Heusler Ru2TiGa; r2SCAN meta-GGA; volume: 14 Å^3/atom
orthorhombic La4Pt3Ga (space group Pmm2, #25); r2SCAN meta-GGA; volume: 26 Å^3/atom
InAl7Ta16O48 (space group Fmmm); r2SCAN meta-GGA; volume: 11 Å^3/atom
SrIrIn2 (space group Cmcm); r2SCAN meta-GGA; volume: 24 Å^3/atom
monoclinic Lu5Te7 (space group C2/m, #12); r2SCAN meta-GGA; volume: 30 Å^3/atom
Pt2Te (space group P63/mmc); r2SCAN meta-GGA; volume: 20 Å^3/atom
monoclinic In3AsP2 (space group Cc, #9); r²SCAN+rVV10; volume: 26 Å^3/atom
cubic Hf7WO16 (space group Fm-3m, #225); r2SCAN meta-GGA; volume: 11 Å^3/atom
orthorhombic La2InSb (space group Cmcm, #63); r2SCAN meta-GGA; volume: 35 Å^3/atom
AgCuHgSnS4 (space group I-4); r2SCAN meta-GGA; volume: 23 Å^3/atom
monoclinic NaSn3Se6 (space group P21/m, #11); r2SCAN meta-GGA; volume: 27 Å^3/atom
orthorhombic platinum monogermanide; r2SCAN meta-GGA; volume: 16 Å^3/atom; vs experimental value: volume = 16.08 Å³/atom (diffraction)
tetragonal Mn2FeB2 (space group P4/mbm, #127); r2SCAN meta-GGA; volume: 9 Å^3/atom
tetragonal LiNiNbO4 (space group P4322, #95); HSE06 hybrid DFT; volume: 11 Å^3/atom
rhombohedral MgMnTi2O6 (space group R3, #146); r²SCAN+U+rVV10; volume: 10 Å^3/atom
AgHg2InS4 (space group I-42m); r²SCAN+rVV10; volume: 25 Å^3/atom
orthorhombic Y5Ir2In4 (space group Pbam, #55); r2SCAN meta-GGA; volume: 24 Å^3/atom
orthorhombic Li2Tl2SnTe4 (space group Ibam, #72); r²SCAN+rVV10; volume: 32 Å^3/atom
orthorhombic PrAuTe2 (space group Pbcm, #57); r²SCAN+rVV10; volume: 29 Å^3/atom
tetragonal As3O2S3 (space group I4/mmm, #139); r²SCAN+rVV10; volume: 16 Å^3/atom
monoclinic Ge12Sb6NTe24 (space group Cm, #8), nonmagnetic calculation; r²SCAN+rVV10; volume: 29 Å^3/atom
Ge7MoTe16 (space group C2); r²SCANh; volume: 36 Å^3/atom
Pt3Si (space group Pnma); DFT (PBEsol); volume: 15 Å^3/atom
monoclinic CuNb2Te4 (space group Pm, #6); r²SCAN+rVV10; volume: 24 Å^3/atom